Calculations on α-MnTe with AM05 yield a mean Fermi velocity of 2.971 10⁵ m/s and a largest spin moment on one atom of 4.028 μB. In experiments on MnTe (P63/mmc), the ordered moment is 5 μB (NiAs type, for Mn).
Calculations on O<sub>4</sub>TaY (P-4m2, tetragonal) (at 10 gigapascals) with LDA yield a volume of 10 Å³/atom. As measured, O4TaY (P2/c) at ambient pressure has a volume of 12.22 Å³/atom (diffraction).
With PBE+U, we obtain for LaO<sub>6</sub>Sr<sub>3</sub>V (C2/c, monoclinic) a net moment of 0.2 μB/atom.
Calculations on Na2TaNbO6 (Pmm2) (at 9 GPa) with r²SCAN yield a volume of 12 Å³/atom.